Computed values

When MgCdZnO3 (P3m1) (+1.5% uniaxial strain along [1-100]) is calculated with PBE+D3(BJ) (remark: doubtful), the harmonic average of the effective mass of holes over crystal directions is 1.183 m_0.

When alpha-ferrous sulfate (Cmcm) is calculated with PBE+U, the net spin moment is 0.67 μB per atom.

When YAlN₂ (R-3m) (in the InAlN₂ lattice) is calculated with PBEsol, the average nearest-neighbor distance ⟨dNN⟩ is 2.137 Å and the average of the 6 shortest interatomic distances from the Y site is 2.294 Å.

When a freestanding sheet of tin disulfide is calculated with PW91, the ionization potential is 6.87 eV.

When CrMn₂Sn (Fm-3m) is calculated with PET-OMat-S (machine-learned potential), the cell volume per atom is 14.0 Å3/atom.

We ran PBE on a sheet of Sb4SeTe5 (+1% biaxial strain in its plane) (remark: without LO-TO splitting) and found that its top zone-centre optical mode is 171 cm⁻¹.

When BaSrZr₂S₆ (P-6m2) is calculated with PET-OMAD-S (machine-learned potential), the cell volume per atom is 23.9 Å3/atom.

We ran PBE on Ba₂PbSnO₆ (Fm-3m) (remark: without LO-TO splitting) and found that its top zone-centre optical mode is 659 cm⁻¹.

We ran rev-vdW-DF2 on Mo3ReS8 (P-6m2) (+1% uniaxial strain along [11-20]) and found that its DOS near EF (about ±0.4 eV) is 0.256 states/eV per atom.

When magnesium metasilicate (C2/m) is calculated with rigid-ion Morse (force field) (remark: without LO-TO splitting), the top zone-centre optical mode is 983 cm⁻¹. In the lab, MgSiO3 (R-3) shows a highest zone-centre phonon of 802 cm⁻¹ (powder, 293 K, Raman spectroscopy).

When a freestanding sheet of MnC₂N₂S₂ is calculated with LDA, the average nearest-neighbor distance ⟨dNN⟩ is 1.408 Å, the thickness excluding van der Waals radii is 2.924 Å, the cell length a is 3.250 Å, the b-axis length is 10.21 Å and the average of the 2 shortest interatomic distances from the Mn site is 1.835 Å.

When Ni4GeSi3 (R3) is calculated with LDA, the E_f is -0.42 eV atom⁻¹.